Computed values

Calculations on Sc2O3 (scandium oxide) (space group #167) (constrained to the Ga2O3 lattice) with DFT-PBEsol yield a static k value of 14. Experimentally, unstrained Sc2O3 (Ia-3) has a static permittivity of 14.
Calculations on ordered In0.25Ga0.25Al0.5N (space group #82) (+2.4% [100] uniaxial strain, lateral dimensions fixed) with DFT (LDA) yield a static k value of 10.
With DFT-PBEsol, we obtain for cubic barium zirconate (remark: doubtful) a static k value of 58. When it is measured, the static permittivity is 40 (perovskite, ceramic).
Calculations on TiO2 (titanium dioxide) (space group #152) with DFT-PBEsol yield a static k value of 8. In the lab, TiO2 (rutile, P42/mnm) shows a static permittivity of 100 (298 K).
Calculations on 2H-zinc selenide (biaxial ε∥ = +1%, (0001) plane) with DFT-PBEsol (remark: doubtful) yield a static k value of 10. In experiments on unstrained ZnSe (F-43m), the static permittivity is 9.1 (unclamped).
With DFT-PBEsol, we obtain for parascandolaite (potassium magnesium fluoride) a static k value of 7. When KMgF3 (Pm-3m) is measured, the static permittivity is 5.39 (single crystal, infrared reflectivity at room temperature).
Calculations on ZrO2 (zirconia) (space group #137) with DFT-PBEsol yield a static k value of 50. Experimentally, it has a static permittivity of 26 (tetragonal, ceramic, 298 K, at 100 kHz).
With DFT-PBE, we obtain for Y2O3 (yttrium oxide) (space group #167) a static k value of 17. When Y2O3 (cubic, Ia-3) is measured, the static permittivity is 15.